First-principles data

| crystal | symmetry | theory | result | experiment |
|---|---|---|---|---|
| Li6GaSi | Cm, monoclinic | r²SCAN | theoretical band gap 0.00 eV | - |
| cesium cadmium bromide (CsCdBr3) | I4/mcm, tetragonal | r²SCAN | mean atomic volume 34.0 A^3/atom | CsCdBr3 (P63mc): volume 34.87 Å³/atom (293 K, diffraction) |
| Co2F3 | C2/c, monoclinic | r2SCAN+U | formation energy from the elements -1.71 eV per atom | - |
| OsO2F | Imma, orthorhombic | r²SCAN | mass density 7.64 g/cc; energy of cohesion 4.94 eV per atom; density of states at the Fermi level 0.39 per eV per atom | - |
| FrCuF3 | Pbcn | r²SCAN | mass density 5.95 g/cc; energy relative to competing phases 5 meV per atom | - |
| Na3MnCr3O8 | R-3m, rhombohedral | r2SCAN+U | current spin polarization P (maximized over direction) 0.0 %; largest altermagnetic band splitting 0.00 eV; average AM spin splitting 0.000 eV | - |
| Sr5NbN5 | Pbcm | HSE | net magnetization 0.00 μB per atom | - |
| CuCrF6 | P-31c | r2SCAN+U | mass density 4.48 g/cc; energy relative to competing phases 19 meV per atom | - |
| Rb2MgSnO4 | Pnnm | HSE | theoretical band gap 4.42 eV | - |
| PtPoO4 | P2_1/c, monoclinic | r2SCAN+rVV10 | net magnetization 0.00 μB per atom | - |
| WHI2 | Imm2, orthorhombic | r2SCAN+U+rVV10 | maximum local magnetic moment 1.01 μ_B; μ_0M_s 0.00 T; energy by which FM order is favored over the best competing order -413 meV per magnetic atom | - |
| LiTl4GaO4 | I-4, tetragonal | r²SCAN | mass density 8.39 g/cc; energy relative to competing phases 112 meV per atom; energy of cohesion 3.58 eV per atom | - |
| KCr5S8 | C2/m, monoclinic | r²SCAN | theoretical band gap 1.07 eV | - |
| Ni2CuZn | Fm-3m, cubic | r²SCAN | mass density 9.14 g/cc; energy relative to competing phases 22 meV per atom; energy of cohesion 3.77 eV per atom; density of states at the Fermi level 0.23 per eV per atom | - |
| Er4Rh7Sn6 | Im-3m, cubic | GGA-PBE | mass density 10.44 g/cc; energy relative to competing phases -35 meV per atom; density of states at the Fermi level 0.50 per eV per atom | - |
| RbGd2AsS2 | P63/mmc | GGA-PBE | mean atomic volume 27.8 A^3/atom | - |
| LiAuI4 | P-1 | r2SCAN+rVV10 | mass density 5.75 g/cc; energy relative to competing phases 10 meV per atom; energy of cohesion 2.37 eV per atom | - |
| 1212-type TlSr2YCu2O7 | - | r²SCAN | mass density 6.82 g/cc; energy relative to competing phases -4 meV per atom; energy of cohesion 4.99 eV per atom | - |
| Ba2LaNbO6 | C2/m, monoclinic | r²SCAN | modulus of rigidity 44 GPa; modulus of elasticity 119 GPa | - |
| ScCrSi | Pnma | GGA-PBE | mean atomic volume 15.5 A^3/atom | - |
| Bi4GeTe7 | P-3m1, trigonal | vdW-DF-cx | net magnetization 0.00 μB per atom | - |
| RbTlSe2 | R-3m | HSE | theoretical lowest direct bandgap 1.05 eV | - |
| BaMg3ThN4 | R-3m, rhombohedral | r²SCAN | formation energy from the elements -1.01 eV per atom | - |
| CaBiO2Cl | I4mm, tetragonal | a learned potential, on a structure that the potential relaxed and DFT didn't | volume of the MLFF-optimized structure without DFT optimization 18.07 A^3/atom; formation energy from a machine-learning potential on its own relaxed structure without DFT relaxation -2.175 eV per atom; energy relative to competing phases from a machine-learning potential, on a geometry optimized with the potential but not with DFT 33 meV per atom | - |